First-principles data

HfIn₂O₇Si in Cm, uniaxially strained by -0.8% along [001]; GW (G₀W₀@HSE06); computed energy gap 5.23 eV
C₃H₉IPb in P2₁/m; PET-OMAD-S+D3(BJ) (machine-learned potential); lowest zone-centre optic mode frequency (negative when imaginary) -82.33 cm-1
Ru5Co2 in C2/m, spins 120° spiral; r2SCAN meta-GGA (remark: doubtful); total energy relative to the calculation initialised with parallel magnetic moments 268.1 meV per Co atom
Al₂C₂NTi₅ in R3̄m; r²SCAN+rVV10; average DOS within approximately ±0.2 eV of the Fermi level 0.392 states/eV per atom
Mo₈Nb₂Ta in C2/m, (001) in-plane biaxial strain of +2%; PET-OMat-S (machine-learned potential); V/N 16.7 Å^3/atom
CClN in Pmmn, at 4.5 GPa; r²SCAN+D3(BJ); computed energy gap 5.29 eV
CaMg5Se6 in C2/m, -0.8% biaxial strain in the (100) plane; r2SCAN meta-GGA; directional harmonic mean hole mass ⟨1/mh*⟩⁻¹ 0.423 m₀; energy difference ΔE with respect to the unstrained lattice 1.220 meV per atom; mean biaxial stress (tension positive) -1.118 GPa
Zr6Ge2N in P-31m; r²SCAN+SOC; average DOS within approximately ±0.2 eV of the Fermi level 0.725 states/eV per atom
Na₂O₆SeZr in R3̄, lattice parameters set to Na₂ZrTeO₆ values; DFT (PBEsol); C11 211.1 GPa; C12 39.41 GPa; C13 56.40 GPa; C33 196.8 GPa
MnPd₉V₂ in P4/mmm, lattice parameters set to Nb₂MnPd₉ values; DFT (PBEsol); magnetic moment 0.47 μB per atom
AsB₂P in P4̄m2; DFT (PBEsol); C13 77.09 GPa; C33 309.4 GPa; C44 165.4 GPa; isotropic Poisson ratio (VRH) 0.145; empirical-model Hv 21.70 GPa; longitudinal wave velocity of the polycrystalline aggregate 9.068 km s⁻¹
Nb₂TaW₅ in Amm2; TASK; average DOS within approximately ±0.4 eV of the Fermi level 0.493 states/eV per atom
RbNa5As2 in Immm, -1% biaxial strain in the (010) plane; PBE0; computed Eg^dir 0.898 eV
Ni₅Si in Cmmm, (001) in-plane biaxial strain of +1.6%; DFT (PBEsol); longest Si bond length in the first coordination shell 2.470 angstrom; strain along the (001) plane normal -2.131 %
BaPtO3 in P63/mmc; HSE06 hybrid DFT (remark: doubtful); directional harmonic mean hole mass ⟨1/mh*⟩⁻¹ 1.981 m₀
Mg2Hg2S3Se in C2/m; DFT (PBEsol) (remark: doubtful); formation energy per atom -0.73 eV atom⁻¹
Ba₂Ga₂O₅ in Imma; r2SCAN meta-GGA; conduction-band effective mass 0.24 m₀
MgVO3 in Cmcm; DFT (PBEsol) (remark: doubtful: two programs disagree under PBEsol); 193 nm extinction coefficient 1.105
C₂₆H₂₆Cl₂N₂S₃ in P1̄; r²SCAN+D3(BJ) (remark: doubtful: it includes the strain energy of another functional's geometry); formation energy per atom -0.07 eV atom⁻¹
BiC₂LiZr₄ in P6̄m2; DFT (PBEsol); formation energy per atom -0.56 eV atom⁻¹
CrCu₂Se₄Si in Pmn2₁, (100) in-plane biaxial strain of +3.6%; HSE06 hybrid DFT; magnetic moment 0.50 μB per atom
Al₃CN₅Ti₃ in P3m1; DFT-LDA; V/N 8.8 Å^3/atom
S₂Sb₆Te₇ in C2/m; HSE06+D3(BJ); computed energy gap 0.24 eV
ordered W₀.₅Mo₀.₅Se₂ in Amm2; HSE06+D3; ρ 8.139 g/cc; average nearest-neighbor distance 2.510 angstrom; length of lattice vector a 13.14 angstrom; unit-cell parameter b 6.537 angstrom; unit-cell edge length c 11.32 angstrom
BNH5I in Cmc21; SevenNet-l3i5+D3(BJ) (machine-learned potential); V/N 12.1 Å^3/atom
V₄W in R3̄m, at 1.5 GPa; TM; average DOS within approximately ±0.2 eV of the Fermi level 1.423 states/eV per atom
Bi₂PrZn₃ in P3̄m1; DFT (PBEsol); magnetic moment 0.42 μB per atom
BeCd₄Se₃Te₂ in Imm2, lattice parameters set to BeZn₄Se₃Te₂ values; r2SCAN meta-GGA; average nearest-neighbor distance 2.457 angstrom; average distance from the Cd site to its 4 nearest neighbors 2.553 angstrom
Co₂InNi in P4/mmm; HSE06 hybrid DFT; V/N 13.8 Å^3/atom
NbAs in I41md; TPSS; V/N 17.7 Å^3/atom; vs experiment: volume 17.39 Å³/atom (diffraction)
Mo₃Nb₄Ni₂ in P3̄m1, uniaxially strained by -1.5% along [11̄00]; HISS; average DOS within approximately ±0.2 eV of the Fermi level 0.579 states/eV per atom; energy difference ΔE with respect to the unstrained lattice 2.419 meV per atom; axial stress under uniaxial loading (tensile positive) -3.307 GPa
HfCr6P4 in P-6m2; DFT (PBEsol) (remark: without LO-TO splitting); highest Γ-point phonon frequency 484 cm-1